First-principles data

| Crystal | Symmetry | Case | Method | Remark | Result | observed |
|---|---|---|---|---|---|---|
| monoclinic KNa2O3PS | Cm | neutral O vacancy (V_O) (site 2 of 2), 32-site supercell | r2SCAN | - | calculated widest gap near the Fermi level 3.679 eV; calculated gap between filled and empty levels 3.679 eV | - |
| monoclinic GaIn2O6Sc | Cm | - | HSE06 | - | calculated widest gap near the Fermi level 3.705 eV; calculated gap between filled and empty levels 3.705 eV | - |
| orthorhombic O5Ta2 | Cmmm | vanadium at the Ta position, site fraction 1/8 | HSE06 | - | calculated widest gap near the Fermi level 3.307 eV; calculated gap between filled and empty levels 3.307 eV | undoped O5Ta2 (phase not stated): band gap = 4.0 eV |
| Ge2I6Sr | - | neutral Ge antisite on the I site (Ge_I) (next to 1 Ge and 2 Sr) in a sheet, 27-site supercell | HSE06 | doubtful | calculated widest gap near the Fermi level 1.405 eV | - |
| trigonal Pb2SSnTe2 | P3m1 | Br at the Te position (Br_Te) (next to 6 Pb), site fraction 1/8 | r2SCAN | doubtful: the cells may differ in a second way, such as a distortion that only some of them made, so their differences needn't come from the stated change | calculated widest gap near the Fermi level 0.568 eV; calculated gap between filled and empty levels 0.000 eV | - |
| tetragonal S2Si | I-42d | Fe at the Si position (Fe_Si), site fraction 1/8 | PBEsol | - | calculated widest gap near the Fermi level 1.017 eV; calculated gap between filled and empty levels 0.323 eV | - |
| monoclinic NbO5Ta | P2/m | Br at the O position (Br_O) (site 4 of 6), site fraction 1/20 | MS1 | - | calculated widest gap near the Fermi level 2.434 eV; calculated gap between filled and empty levels 0.000 eV | - |
| tetragonal AlGa2N3 | P-4m2 | neutral Ga vacancy (V_Ga) (site 3 of 3), 48-site supercell | DD-RSH-CAM | doubtful | calculated widest gap near the Fermi level 0.857 eV | AlGa2N3 (alloy, P63mc): band gap = 4.09 eV (film, photoluminescence peak) |
| chalcopyrite ZnSnP2 | I-42d | Pb substituting for Sn, 1 in 10 | r2SCAN | - | calculated widest gap near the Fermi level 1.056 eV; calculated gap between filled and empty levels 1.056 eV | undoped ZnSnP2 (I-42d): band gap = 1.45 eV (298 K) |
| BaSr3O4 | Pm-3m | - | AM05 | - | calculated widest gap near the Fermi level 2.455 eV; calculated gap between filled and empty levels 2.455 eV | - |
| monoclinic Ba2BiO6Ta | - | - | B3LYP | - | calculated widest gap near the Fermi level 4.058 eV; calculated gap between filled and empty levels 4.058 eV | Ba2BiO6Ta (R-3): band gap = 3.2 eV (film, 40 nm, optical absorption) |
| BaTi5O11 | P21/c | - | DD-PBE0 | - | calculated widest gap near the Fermi level 4.235 eV; calculated gap between filled and empty levels 4.235 eV | - |